First-principles data

compound  space group  system  functional  remark  result  experiment
rhombohedral ordered MoS0.5Se0.5Te  R3m, no. 160  -  hybrid DFT (HSE06)  doubtful: it includes the strain energy of another functional's geometry  formation energy per atom -0.50 eV/atom  -
orthorhombic Pt2YLa  Amm2, no. 38  -  MACE-MPA-0 (machine-learned potential)  -  compression modulus 87 GPa  -
HfTiSe2Te2  P3m1  +1% biaxial strain in the (0001) plane  rVV10  -  electronic DOS in a window of about ±0.2 eV centered on the Fermi energy 0.358 states/eV per atom; ΔE vs. the undeformed cell 1.401 meV per atom; mean in-plane stress σ∥ (positive = tensile) 0.874 GPa  -
orthorhombic AlB3P2As2  Cmm2, no. 35  -  DFT (LDA)  -  volume per atom 14.4 Å³ per atom  -
GeSi5  Cmc21  -  hybrid DFT (HSE06)  -  theoretical band gap Eg 1.01 eV  -
monoclinic ordered Ge0.25Si0.75O2  P2/m, no. 10  -  PET-OMAD-S (machine-learned potential)  -  VRH shear modulus G 187.4 GPa; polycrystalline Young's modulus (Hill) 456.0 GPa; Poisson's ratio (Voigt–Reuss–Hill average) 0.216; longitudinal acoustic velocity (polycrystalline average) 10.40 km/s; polycrystalline transverse sound velocity 6.258 km/s; Debye temperature from elastic constants 1020 K  -
Sr2SeH2  P-3m1  -  BEEF-vdW  -  Debye temperature from elastic constants 297.2 K  -
HgZn3SeTe3  Pmm2  -  DFT (PBEsol)  -  compression modulus 50 GPa  -
MgO  -  +2% [001] uniaxial strain, lateral dimensions fixed  hybrid DFT (HSE06)  -  theoretical band gap Eg 6.34 eV  unstrained MgO (magnesia, Fm-3m): band gap = 7.8 eV
Hf6CuAg5  Cmm2  -  DFT (r2SCAN)  -  volume per atom 18.9 Å³ per atom  -
orthorhombic Pt2VTa  Fmmm, no. 69  -  OFR2  -  electronic DOS in a window of about ±0.4 eV centered on the Fermi energy 0.736 states/eV per atom  -
monoclinic Mo2H  C2/m, no. 12  at the lattice parameters of V2H  HSEsol  -  electronic DOS in a window of about ±0.2 eV centered on the Fermi energy 0.520 states/eV per atom; mean magnitude of the group velocity on the Fermi surface 6.700 10⁵ m/s  -
wurtzite CdO  P63mc  -  PBE0  -  theoretical direct gap Eg,dir 1.758 eV  CdO (Fm-3m): smallest direct gap = 2.3 eV (approximate)
PtAu4  I4/m  +0.75% biaxial strain in the (100) plane  hybrid DFT (HSE06)  -  electronic DOS in a window of about ±0.2 eV centered on the Fermi energy 0.265 states/eV per atom; ΔE vs. the undeformed cell 0.879 meV per atom; mean in-plane stress σ∥ (positive = tensile) 0.944 GPa  -
tetragonal AuPdSrSi2  I-4m2, no. 119  -  DFT (r2SCAN)  -  lattice parameter along the a axis 4.375 angstrom; unit cell dimension c 9.985 angstrom; density ρ 7.771 g/cm^3; mean nearest-neighbour distance 2.648 angstrom; minimum first-shell distance around Pd 2.536 angstrom; longest Pd–X distance (X = first-shell neighbor) 2.536 angstrom  -
cubic ordered InAs0.25P0.75  Pm-3m, no. 221  under uniaxial strain of +1% in the [110] direction  PET-OMat-S (machine-learned potential)  -  ΔE vs. the undeformed cell 0.503 meV per atom; σ (uniaxial, tension positive) 0.719 GPa  -
MgCdS2  R3m  at 3 GPa  DFT (r2SCAN)  -  theoretical direct gap Eg,dir 2.554 eV  -
cubic Mg3BeTe4  P-43m, no. 215  -  BEEF-vdW  -  volume per atom 31.6 Å³ per atom  -
orthorhombic IrNiRu2Sr2As4  C222, no. 21  -2.4% equibiaxial strain in (010)  r2SCAN+SOC  -  volume per atom 19.3 Å³ per atom  -
tetragonal AlCuNi2  P4/mmm, no. 123  -  hybrid DFT (HSE06)  -  formation energy per atom -0.39 eV/atom  AlCuNi2 (alloy, Pm-3m): formation enthalpy = -155.6 kJ/mol (high-temperature direct reaction calorimetry)
Mg2ZnNi  P4/mmm  -  DFT (r2SCAN)  -  (ρλ)_c 9.201 10⁻¹⁶ Ω m²  -
tetragonal Cs2TeCl4IBr  I4mm, no. 107  -  PET-OMat-S (machine-learned potential)  -  volume per atom 39.0 Å³ per atom  -
monoclinic Ti2LaKO6  C2/m, no. 12  -  MACE-MPA-0 (machine-learned potential)  -  VRH shear modulus G 37.46 GPa; polycrystalline Young's modulus (Hill) 98.79 GPa; Poisson's ratio (Voigt–Reuss–Hill average) 0.319; longitudinal acoustic velocity (polycrystalline average) 6.288 km/s; polycrystalline transverse sound velocity 3.243 km/s; Debye temperature from elastic constants 418.5 K  -
AuCu2Al  Pmmm  -  DFT (r2SCAN)  -  formation energy per atom -0.19 eV/atom  -